Task: estimate the r²SCAN result for TiAu₂ (I4/mmm) (ε_[100] = +1.6%, uniaxial).
Answer: net moment 0.18 μB per atom

Q: What does HSE06 give for Cu₂CrAlO₄ (C2/m)?
A: The net moment is 0.00 μB per atom.

Task: estimate the r²SCAN result for Mg₂NiO₃ (P3̄m1).
Answer: net moment 0.33 μB per atom

Task: estimate the r²SCAN result for Ti2CrMn2Fe (C2/m) (remark: doubtful).
Answer: net moment 0.57 μB per atom

Q: What does PBEsol give for MoPt₂Co (P4/mmm)?
A: The net moment is 0.55 μB per atom.

Q: What does PBEsol give for L10 CoPt (P4/mmm) (ε_[001] = -2%, uniaxial)?
A: The net moment is 1.12 μB per atom.
Measurements on unstrained CoPt (P4/mmm) find a net moment of 1.2 μB/atom.

Task: estimate the r²SCAN result for CrRu2 (Cmmm) (on the lattice of CrAu2).
Answer: net moment 0.00 μB per atom

Q: What does r²SCAN give for CoCuZnAl (Cmm2)?
A: The net moment is 0.19 μB per atom.

Q: What does PBEsol give for LuSc₃Ti₂Co₆ (Cm)?
A: The net moment is 0.17 μB per atom.

Task: estimate the vdW-DF2 result for CaMgVI6 (P312).
Answer: net moment 0.33 μB per atom

Q: What does SCAN give for L12 MnPt₃ (Pm3̄m) (biaxial ε∥ = -1%, (111) plane)?
A: The net moment is 1.13 μB per atom.
In the lab, unstrained MnPt3 (Cu3Au type, Pm-3m) shows a saturation moment per atom of 1.03 μB (77 K).

Task: estimate the optB86b-vdW result for La₂InFeO₆ (R3̄) (remark: not the ground state).
Answer: net moment 0.50 μB per atom